First-principles data

CsI [Fm-3m, no. 225] by TPSS → computed band gap 4.4 eV; vs measured: CsI (Pm-3m): band gap 6.2 eV
GeSi2 [P2/m, no. 10] by LDA → computed band gap 0.4 eV
MgTe [P42/mnm, no. 136] by GW (G₀W₀@r2SCAN) → computed band gap 4.0 eV; vs measured: MgTe (phase not stated): band gap 3.49 eV
Zn4AsPN6 [Cm, no. 8], +2% (010) biaxial strain, out-of-plane dimension fixed by GGA-PBEsol → computed band gap 1.7 eV
Hg2ZnSeTe2 [Imm2, no. 44], pressure: 4.5 GPa by HSE06 → computed band gap 0.6 eV
KGeO6I [P312], +2.4% uniaxial strain along [1-100] by HSE06 → computed band gap 4.6 eV
In3Bi2 [P-3m1] by SOGGA11 → computed band gap 0.0 eV
In2Ga2Al3N7 [R3m, no. 160] by HSE06 → computed band gap 1.7 eV
HfZr2PtS8 [C2/m] by HSE06 → computed band gap 1.3 eV
Cu2Se [P43212, no. 96] by LDA → computed band gap 0.3 eV; vs measured: Cu2Se (α, Fm-3m): band gap 1.25 eV
Cd2SrBr6 [P-62m, no. 189] by PBEsol+D3 → computed band gap 0.8 eV
ordered Cs0.5K0.5MgP [P4mm, no. 99] by HSE06 → computed band gap 2.2 eV
ZrVNb2N4 [P3m1, no. 156] by OFR2 → computed band gap 0.0 eV
Cu2ZnSnSe3S [Cm, no. 8] by HSE03 → computed band gap 0.6 eV; vs measured: Cu2ZnSn(S0.25Se0.75)4 (alloy, kesterite, I-4): optical gap 1.1 eV (film, solar cell absorber, S/(S+Se) ratio by EDS, external quantum efficiency)
ordered Mg0.5Cd0.5Se0.5Te0.5 [Cc, no. 9] by LC-ωPBE → computed band gap 6.8 eV
TiRuO3 [R-3, no. 148] by vdW-DF2 → computed band gap 0.3 eV
Ba5In [P4/mmm, no. 123], ε_biax = -1.2% in the (100) plane by GGA-PBEsol → computed band gap 0.0 eV
SbB4P3As2 [R3m], at 6 GPa by SCAN → computed band gap 0.0 eV
SnTe2 [R-3m], on the lattice of ZrTe2 by HSE06+D3(BJ) → computed band gap 0.0 eV
BaAl2Se4 [I4/m, no. 87] by SCAN → computed band gap 3.2 eV
BaMgPH [P3m1, no. 156] by LDA → computed band gap 1.7 eV
Pb2CdS3 [P-3m1, no. 164] by TASK → computed band gap 1.6 eV
Zn2SiO4 [Cmmm, no. 65] by GGA-PBEsol → computed band gap 1.9 eV; vs measured: Zn2SiO4 (willemite, R-3): band gap 5.4 eV
Rb2InBiI6 [R3, no. 146], pressure: 1 GPa by GGA-PBEsol → computed band gap 0.6 eV